According to LDA, SrCaPb2Te4 [Imma] has a computed band gap of 1.74 eV.
At the HSE06 level, Mg3Y2CuAu [P1] shows a density of states within about 0.4 eV of the Fermi level of 0.488 states/eV per atom.
According to PBEsol+DMFT, Y2MnCuSi4 [Amm2] (in the unit cell of La2MnCuSi4) has a largest lasting moment of a d shell in the paramagnet of 1.679 μB, a largest instantaneous moment of a d shell of 2.396 μB and a mass enhancement of the quasiparticles of 2.476.
At the PET-MAD-S 1.6 (machine-learned potential) level, Mg2Cd5Te7 [R3m] shows a bulk modulus of 37 GPa.
At the r2SCAN level, TiCr2 [Fd-3m] (at 8 GPa) shows a volume of 12.7 Å³/atom. Experiment gives TiCr2 (P63/mmc) at ambient pressure a volume of 14.05 Å³/atom (diffraction).
At the PBEsol level, CaFeAgSi2 [I-4m2] (remark: not the ground state) shows a magnetic moment of 0.39 μB/atom.
At the PBEsol level, In2SbAsS6Se2 [P1] shows a formation energy of -0.19 eV/atom.
At the r2SCAN level, C13H11Br2N2Sb [Cm] (-0.8% biaxial strain in the (001) plane) (remark: doubtful) shows a hole mass (harmonic mean over directions) of 4.403 m_e.
At the SevenNet-l3i5 (machine-learned potential) level, Ni9GaGe2 [I4/mmm] (I4/mmm ordered phase, 56% dissimilar pairs) shows an energy relative to the P4/mmm order of -0.415 meV/atom.
According to r2SCAN, Mn2Sn [P-62m] (no spin) has a computed band gap of 0.00 eV.
At the MS1 level, K2NaLaF6 [P4/mbm] shows an energy relative to the I4/m order of 34.86 meV/atom.
According to r2SCAN, MgCdHg2Se4 [Pmm2] has a volume of 28.6 Å³/atom.
According to HSE06, Pb2TiBiSe6 [R-3] (remark: doubtful: it includes the strain energy of another functional's geometry) has a formation energy of -0.55 eV/atom.
At the rVV10 level, Ga2Sb2Se3Te3 [P2/m] shows a density of states within about 0.2 eV of the Fermi level of 0.438 states/eV per atom, a shear modulus (Hill average) of 12.47 GPa, a Young's modulus (Hill average) of 33.57 GPa and a Poisson's ratio (Hill average) of 0.347.
According to r2SCAN, WMo2S2Te4 [P3m1] (remark: doubtful: it includes the strain energy of another functional's geometry) has a formation energy of -0.41 eV/atom.
According to PBEsol, Mg4SSe2Te [Ama2] has an onset of strong absorption (10 per μm) of 3.716 eV, a reflectance at 589 nm of 18.59 %, a refractive index at 589 nm of 2.515, an extinction coefficient at 589 nm of 0.037, a refractive index at 193 nm of 2.092 and an extinction coefficient at 193 nm of 1.921.